Simulation summary

Calculations on the (11-20) surface of Co3Ag3Cu (space group R3m) (5.3 Å film) with r2SCAN yield a work function of 4.21 eV. With PBEsol, we obtain for a Mo_Si center in C40 WSi2 (1 in every 18 substituted) a substitution energy of 2.49 eV. With PBEsol, we obtain for the (10-10) surface plane of BaV2CoO8 (space group P-3, no. 147) (d_slab = 4.5 Å) an electron affinity of 6.81 eV. Calculations on the (100) surface plane of Mg8Bi (space group I4/mmm, no. 139) (d_slab = 4.9 Å) with SevenNet-0 (machine-learned potential) yield a surface energy of 0.59 J/m². Calculations on the (100) surface of Ca2Cu3O5 (space group Cmmm) (3.8 Å film) with r2SCAN yield a calculated band gap of 0.00 eV. With HSE06, we obtain for Pb substituting for Al in YSc2Al (space group P4mm) (1 in 8) a substitution energy of 0.01 eV. With r²SCAN+D3(BJ), we obtain for a sheet of RhSb3S8 (space group R-3m) (1 layer) a mean distance to the nearest neighbour of 2.474 Å, a height between the outermost atoms of 3.114 Å and a lattice constant a of 7.226 Å. Calculations on Zn incorporated on the B sublattice in NaBTiO$_{4}$ (space group I$\bar{4}$, No. 82) (1 out of 5) with r²SCAN+D3(BJ) (remark: doubtful: it includes the strain energy of another functional's geometry) yield a substitution energy of 5.29 eV. With rVV10, we obtain for VCl2I (space group Cmcm, no. 63) a volume of 27.9 Å³ per atom. Calculations on the (010) surface plane of Ti3Ru (space group Immm, no. 71) (d_slab = 4.4 Å) with HSE06 yield a work function of 4.26 eV. Calculations on the (001) surface plane of TaPd3 (space group Pmmn, no. 59) (d_slab = 9.7 Å) with HSE06 yield a density of states within about 0.2 eV of the Fermi level of 0.419 states/eV per atom. Calculations on Sb2SeTe2 (space group P-1, no. 2) with PET-OMAD-S+D3(BJ) (machine-learned potential) yield a volume of 28.0 Å³ per atom. Experimentally, Sb2SeTe2 (R-3m) has a volume of 30.32 Å³/atom (302 K, diffraction).